PBEsol gives LaIrZn (P-6m2, hexagonal) (uniaxial strain ε = +1.6% along [1-100]) a volume of 21 Å³/atom.
r2SCAN gives WPd2Ag (P4/mmm) (-0.75% biaxial strain in the (001) plane) a volume of 15 Å³/atom.
SevenNet-0 (machine-learned potential) predicts that FeNiAs (P-62m) (remark: not the ground state) has a volume of 12 Å³/atom.
PET-OMat-S (machine-learned potential) gives CaCrMnP2 (I-4m2) a volume of 16 Å³/atom.
r2SCAN predicts that YMo2Al4 (I4/mmm, tetragonal) has a volume of 17 Å³/atom.
HSE06+D3(BJ) gives WMo3Se8 (P-6m2) (-0.75% uniaxial strain along [11-20]) a volume of 19 Å³/atom.
CHGNet 0.3.0 (machine-learned potential) gives chalcopyrite CuInTe2 a volume of 31 Å³/atom. When it is measured, the volume is 29.33 Å³/atom (diffraction).
HSE06 predicts that ordered In0.75Al0.25Sb0.5As0.5 (C2, monoclinic) has a volume of 30 Å³/atom.
CHGNet 0.3.0 (machine-learned potential) gives Ti4Ni4In2BiSb (I-4, tetragonal) (-0.5% equibiaxial strain in (001)) a volume of 18 Å³/atom.
WC predicts that TiNiCu (I4mm, tetragonal) has a volume of 12 Å³/atom.
HSE06 predicts that Ag2Te (Cmcm, orthorhombic) has a volume of 28 Å³/atom. Measurements on Ag2Te (P21/c) find a volume of 22.58 Å³/atom (295 K, diffraction).
PBEsol gives In2SnI4 (C2/m) a volume of 43 Å³/atom.
PBEsol predicts that BeCd2HgTe4 (I-42m, tetragonal) has a volume of 31 Å³/atom.
PBEsol predicts that YAgS2 (P3m1, trigonal) has a volume of 22 Å³/atom.
PET-OMat-S (machine-learned potential) predicts that GaAl2As2Sb (I-4m2) (+2.25% uniaxial strain along [100]) has a volume of 26 Å³/atom.
r2SCAN predicts that La4S2TeSeH4 (C2/m, monoclinic) has a volume of 20 Å³/atom.
r2SCAN+rVV10 predicts that TiNbC2 (R3m, rhombohedral) has a volume of 11 Å³/atom.
r2SCAN+rVV10 predicts that PbAt2 (P6_3mc, hexagonal) (uniaxial strain ε = +1.2% along [11-20]) has a volume of 45 Å³/atom.
HSE06 predicts that VMoPt4 (Pmmm) has a volume of 15 Å³/atom.
PBEsol gives ordered SrCaCdAsSb0.5P0.5 (Cm, monoclinic) a volume of 27 Å³/atom.
r2SCAN+SOC gives inverse perovskite Ca3SnO (uniaxial strain ε = -4.5% along [111]) a volume of 22 Å³/atom. In experiments on unstrained Ca3SnO (Pm-3m), the volume is 22.59 Å³/atom (diffraction).
rVV10 predicts that Nb3MoS8 (R3m) has a volume of 20 Å³/atom.
LDA gives SrWO4 (P2/c, monoclinic) a volume of 13 Å³/atom.
PET-MAD-S 1.6 (machine-learned potential) gives Al4N3As (Pmm2, orthorhombic) a volume of 13 Å³/atom.